Simulation summary

PBE predicts that Zr3RuW2Si3 (Amm2) has a cell volume per atom of 16.6 A^3/atom.
PBEsol predicts that CoCuAl (F-43m) has a cell volume per atom of 13.7 A^3/atom.
PBEsol predicts that TaNb3Se16I2 (I222) has a cell volume per atom of 25.8 A^3/atom.
r2SCAN gives AuCu3-type YIn3 (Pm-3m) a cell volume per atom of 24.6 A^3/atom. Experiment gives it a volume of 24.33 Å³/atom (diffraction).
SevenNet-l3i5+D3(BJ) (machine-learned potential) gives GeSi2N4 (Cc) a cell volume per atom of 10.1 A^3/atom.
PET-OMAD-S (machine-learned potential) predicts that ordered Ge0.5Sn1.5SiN4 (Pm) has a cell volume per atom of 13.7 A^3/atom.
PET-OMAD-S (machine-learned potential) gives NaAuPb (Fmmm) a cell volume per atom of 24.2 A^3/atom.
PBEsol predicts that Hg2AsI (R3m) has a cell volume per atom of 33.4 A^3/atom.
PET-OMat-S (machine-learned potential) predicts that ordered Ta0.5Nb0.5Te4 (P422) has a cell volume per atom of 30.0 A^3/atom.
r2SCAN predicts that wurtzite GeC (P63mc) has a cell volume per atom of 11.9 A^3/atom.
PET-OMat-S (machine-learned potential) predicts that V2MnGaO6 (R3) has a cell volume per atom of 10.7 A^3/atom.
MACE-MPA-0 (machine-learned potential) predicts that Y4Ti3SnO14 (R-3m) has a cell volume per atom of 12.3 A^3/atom.
MACE-MPA-0 (machine-learned potential) predicts that B2 PdCu (Pm-3m) has a cell volume per atom of 13.8 A^3/atom. Measurements on it find a volume of 13.34 Å³/atom (diffraction).
LDA predicts that YZrCl2 (R3m) has a cell volume per atom of 23.2 A^3/atom.
PBE predicts that In3PAsSb (P3m1) has a cell volume per atom of 30.8 A^3/atom.
r2SCAN+D3(BJ) predicts that ordered Hf0.5Ti0.5S2 (P-3m1) has a cell volume per atom of 20.8 A^3/atom.
PBEsol gives SrZn5 (P6/mmm) a cell volume per atom of 17.7 A^3/atom. In experiments on SrZn5 (Pnma), the volume is 19.59 Å³/atom (diffraction).
PBEsol gives K2PdH4 (I4/mmm) a cell volume per atom of 17.9 A^3/atom.
PBE+D3(BJ) predicts that LaScTe3 (P3m1) has a cell volume per atom of 37.8 A^3/atom.
MACE-MPA-0 (machine-learned potential) gives NiAgAl2 (R3m) a cell volume per atom of 15.0 A^3/atom.
PET-MAD-S 1.6 (machine-learned potential) predicts that LaVN2F2 (Imma) has a cell volume per atom of 16.3 A^3/atom.
rSCAN gives SrPt5 (P6/mmm) a cell volume per atom of 18.7 A^3/atom. When it is measured, the volume is 18.35 Å³/atom (diffraction).
EAM (force field) predicts that PtAgCu3 (R3m) has a cell volume per atom of 13.5 A^3/atom.
SevenNet-l3i5 (machine-learned potential) gives alpha-MnTe (P63/mmc) (remark: not the ground state) a cell volume per atom of 22.8 A^3/atom. As measured, it has a volume of 25.25 Å³/atom (diffraction).